DFT results

[r²SCAN] cubic Sr2Ir [Fm-3m]: contrast of the reflectance between polarisations at 555 nm = 0 points
[r2SCAN+rVV10] orthorhombic Cs2Mg3Te4 [Ibam]: lattice thermal conductivity in its best direction at 300 K by the Boltzmann equation in r2SCAN = 0.91 W/(m K)
[r²SCAN] tetragonal ScHf4N4 [I4/m]: formation energy = -1.8 eV/atom
[rev-vdW-DF2] Bi2O2(C4O4) [C2/m]: net magnetic moment = 0.0 μB/atom
[HSE] tetragonal BaTe3 [P-421m]: theoretical least direct gap = 1.59 eV, theoretical band gap with spin-orbit coupling = 1.40 eV, density = 6.06 g/cm³, energy above competing phases = 10 meV/atom
[r2SCAN+rVV10] monoclinic Cu2ZrTe3 [C2/m]: mean absorption of a small sphere in water from 400 to 700 nm = 11.2 μm² per μm³
[GGA-PBEsol] cubic Nb3Sn: formation energy = -0.2 eV/atom; vs expt.: NbSn0.3333 (alloy, Pm-3n): formation enthalpy = -21.59 kJ/mol (298 K, Knudsen effusion mass spectrometry at high temperature)
[HSE] monoclinic Na2Y2B2TeO10 [P21/c]: theoretical band gap = 5.1 eV
[r²SCAN] η-W6Fe6C: volume = 13 Å³/atom; vs expt.: volume = 12.56 Å³/atom (diffraction)
[r2SCAN+rVV10] rhombohedral InSnTe3 [R-3]: volume = 34 Å³/atom
[RPBE against the same mixture relaxed again] KLiSO4 [Pna21], compare: mixture: energy in RPBE above the mixture of its competing phases = -8 meV per atom
[QSGW] monoclinic ZrSnF6 [P2/c]: theoretical band gap = 7.8 eV
[r²SCAN] hexagonal Zr4AlN2 [P63/mmc]: energy above competing phases = 80 meV/atom, cohesive energy = 6.39 eV/atom, states at Fermi level = 0.57 per eV per atom
[r²SCAN] Pt8In2As [P4/mmm]: formation energy = -0.4 eV/atom
[r²SCAN] tetragonal Y4Bi3Te [I4/mmm]: resistivity times mean free path = 31.6 10⁻¹⁶ Ω m², resistivity times mean free path, along the best axis = 30.4 10⁻¹⁶ Ω m², resistivity times mean free path, along the worst axis = 34.3 10⁻¹⁶ Ω m², spin polarisation of the current, negative for the minority spin = 0.00 %
[r2SCAN+U] Y2MoO6 [C2/c]: theoretical least direct gap = 2.48 eV, theoretical band gap with spin-orbit coupling = 2.47 eV
[Meep, on r2SCAN+rVV10] cubic Li4Mg3Bi [Im-3m]: contrast of the mask's dense lines = 95.2 %, mask's difference in best focus between two pitches = 20.5 nm
[r²SCAN] AlB2-type CrB2: theoretical band gap = 0.0 eV; vs expt.: band gap = 0 eV (a metal, no gap)
[GGA-PBEsol] Ni3InSnSe2 [R-3m]: formation energy = -0.4 eV/atom
[r2SCAN+rVV10, for one domain at 0 K] chalcopyrite LiInTe2: size of the longitudinal piezoelectric coefficient d along c = 0.0 pC/N
[Boltzmann equation in r2SCAN, with Re's mass set to 52] trigonal SrCrReO6 [P312], temperature: 300, mass of: Re, mass: 52.0 (remark: without scattering by spins): lattice thermal conductivity along b at 300 K by the Boltzmann equation in r2SCAN, with one element's mass changed = 5.85 W/(m K), lattice thermal conductivity along c at 300 K by the Boltzmann equation in r2SCAN, with one element's mass changed = 3.49 W/(m K)
[r2SCAN+D4] trigonal Si2Te3 [P-31m]: formation energy = 0.0 eV/atom; vs expt.: Si2Te3 (P-31c): formation enthalpy = -18.3 kcal/mol, or -0.159 eV/atom (mass spectrometry of vapour)
[r²SCAN] Al2VO5 [Pnnm]: density = 3.34 g/cm³, energy above competing phases = 102 meV/atom, cohesive energy = 6.20 eV/atom
[Boltzmann equation in PBEsol] tetragonal Ag2AlBS4 [I-4], temperature: 300: mean lattice thermal conductivity at 300 K by the Boltzmann equation in PBEsol = 1.26 W/(m K), lattice thermal conductivity in its worst direction at 300 K by the Boltzmann equation in PBEsol = 1.13 W/(m K), ratio of the best direction's lattice thermal conductivity to the worst's at 300 K by the Boltzmann equation in PBEsol = 1.17, mean width of the phonons, as a share of their frequency, at 300 K by the Boltzmann equation in PBEsol = 3.29 %, share of the lattice thermal conductivity that is tunnelling between modes at 300 K by the Boltzmann equation in PBEsol = 12.94 %